Computed values

NiCrO3 (P-1, #2) / r²SCAN+U / band gap pressure coefficient -7.7 meV/GPa / computed band gap volume deformation potential 1.57 eV / computed dE_g^dir/d ln V 1.94 eV / volume dependence of the magnetic moment, ∂ln m/∂ln V 0.30 / modulus of hydrostatic compression 203 GPa
Bi5FeTi3O15 (Cm, #8) / r²SCAN+U / band gap pressure coefficient -34.2 meV/GPa / computed band gap volume deformation potential 2.62 eV / computed dE_g^dir/d ln V 0.80 eV / volume dependence of the magnetic moment, ∂ln m/∂ln V 0.13 / modulus of hydrostatic compression 76.7 GPa
SrGeF (R-3m, #166) / DFT (r2SCAN) / band gap pressure coefficient 69.7 meV/GPa / computed band gap volume deformation potential -4.17 eV / computed dE_g^dir/d ln V -4.17 eV / modulus of hydrostatic compression 59.9 GPa
graftonite-type Mn3(PO4)2 / r²SCAN+U / band gap pressure coefficient -31.6 meV/GPa / computed band gap volume deformation potential 2.61 eV / computed dE_g^dir/d ln V -1.44 eV / volume dependence of the magnetic moment, ∂ln m/∂ln V 0.05 / modulus of hydrostatic compression 82.6 GPa
GaMoO4F (P4/nmm, #129) / DFT (r2SCAN) / band gap pressure coefficient 8.3 meV/GPa / computed band gap volume deformation potential -0.86 eV / computed dE_g^dir/d ln V -0.93 eV / modulus of hydrostatic compression 104 GPa
NdSbO4 (P21/c) / DFT (r2SCAN) (remark: 4f levels left out) / band gap pressure coefficient 35.5 meV/GPa / computed band gap volume deformation potential -5.46 eV / computed dE_g^dir/d ln V -5.16 eV / modulus of hydrostatic compression 154 GPa
Y3BiO3 (C2/m, #12) / DFT (r2SCAN) / band gap pressure coefficient 15.7 meV/GPa / computed band gap volume deformation potential -1.60 eV / modulus of hydrostatic compression 102 GPa
SrPtO3 (Cmcm, #63) / DFT (r2SCAN) / band gap pressure coefficient 10.2 meV/GPa / computed band gap volume deformation potential -1.64 eV / computed dE_g^dir/d ln V -1.59 eV / modulus of hydrostatic compression 161 GPa
CaAg2ZrF8 (I-4, #82) / DFT (r2SCAN) / band gap pressure coefficient -17.8 meV/GPa / computed band gap volume deformation potential 1.29 eV / computed dE_g^dir/d ln V 1.29 eV / modulus of hydrostatic compression 72.6 GPa
GdAl3(BO3)4 (C2) / DFT (r2SCAN) / band gap pressure coefficient 32.8 meV/GPa / computed band gap volume deformation potential -6.34 eV / computed dE_g^dir/d ln V -6.20 eV / volume dependence of the magnetic moment, ∂ln m/∂ln V 0.01 / modulus of hydrostatic compression 193 GPa
K2(H6TeO6)(NO3)2·2H2O (P21/c) / DFT (r2SCAN) / band gap pressure coefficient 116 meV/GPa / computed band gap volume deformation potential -2.53 eV / computed dE_g^dir/d ln V -2.67 eV / modulus of hydrostatic compression 21.8 GPa
Na2CuF4 (P21/c) / DFT (r2SCAN) / band gap pressure coefficient -44.5 meV/GPa / computed band gap volume deformation potential 2.34 eV / computed dE_g^dir/d ln V 2.34 eV / volume dependence of the magnetic moment, ∂ln m/∂ln V 0.07 / modulus of hydrostatic compression 52.7 GPa; vs measured: bulk modulus = 46.1 GPa (neutron powder diffraction to 5 GPa)